Calculated properties

When PdNi3Si4 [Amm2, orthorhombic] (+2% biaxial strain parallel to (100), zero out-of-plane strain) is calculated with HSE12s, the density of states within about 0.2 eV of the Fermi level is 0.202 states/eV per atom.

When TiAlN2 [I41/amd] is calculated with PBEsol, the density of states within about 0.2 eV of the Fermi level is 0.283 states/eV per atom, the shear modulus (Hill average) is 201.7 GPa, the Young's modulus (Hill average) is 486.6 GPa, the elastic constant C11 is 517.9 GPa, the elastic constant C12 is 174.3 GPa and the elastic constant C13 is 140.8 GPa. When Ti0.5Al0.5N (alloy) is measured, the Young's modulus is 450 GPa (film, approximate, sputtered coating, residual stress -1.5 GPa).

We ran r2SCAN on Zn7SeS5Te [Cm] and found that its mean electron effective mass is 0.17 electron masses.

We ran PBEsol on Y4GaPS2 [P2/m, monoclinic] (remark: without LO-TO splitting) and found that its highest zone-center phonon frequency is 306 cm⁻¹.

We ran PET-OMAD-S (machine-learned potential) on Sc3Ru2Cd [P4/mmm, tetragonal] and found that its volume is 17.6 Å³ per atom.

We ran r²SCAN+D4 on ordered Cs0.25K0.25Rb0.5LiTe [I4mm, tetragonal] and found that its highest zone-centre vibration of the computed cell is 322.0 cm⁻¹ and its energy of mixing from CsRbLi2Te2 and KRbLi2Te2 in the P4mm structure is 2.052 meV/atom.

When NaLiAu2Pb2Te4 [P2] is calculated with optB86b-vdW, the hole mass (harmonic mean over directions) is 0.480 m_e.

We ran HSE06 on Hf2WPd [P4/mmm, tetragonal] and found that its calculated band gap is 0.00 eV.

We ran PET-OMAD-S (machine-learned potential) on TlAu2Sb [R-3m, rhombohedral] and found that its formation energy is 0.06 eV per atom.

We ran r2SCAN on Sc2PdCu2 [I4/mmm, tetragonal] and found that its lowest optical phonon at the zone centre (negative if imaginary) is 112.4 cm⁻¹.

When SrCaZrPbO6 [R3, rhombohedral] (ε_[1-100] = +1.6%, uniaxial) is calculated with r²SCAN+rVV10, the volume is 14.0 Å³ per atom.

We ran r2SCAN on Zr2N2Se [P63/mmc] (at 8 GPa) (remark: without LO-TO splitting) and found that its highest zone-center phonon frequency is 664 cm⁻¹.

We ran rVV10 on Sn5PbO8 [P-1, triclinic] and found that its calculated band gap is 1.18 eV.

We ran MACE-MPA-0 (machine-learned potential) on MgLaPd2Al [I-4m2, tetragonal] and found that its elastic constant C44 is 23.59 GPa, its Poisson's ratio (Hill average) is 0.371, its longitudinal speed of sound in a polycrystal is 3.915 km/s, its transverse speed of sound in a polycrystal is 1.773 km/s and its elastic Debye temperature is 216.2 K.

When PtIr2Cu3 [P-6m2, hexagonal] (biaxially strained by +0.75% in the (0001) plane) is calculated with r²SCAN+SOC, the volume is 13.5 Å³ per atom.

When MgBr2 [R-3m] is calculated with optPBE-vdW, the formation energy is -1.82 eV per atom. Measurements on MgBr2 (P-3m1) find a formation enthalpy of -524.2 kJ/mol, or -1.811 eV/atom (powder, 298 K, solution calorimetry).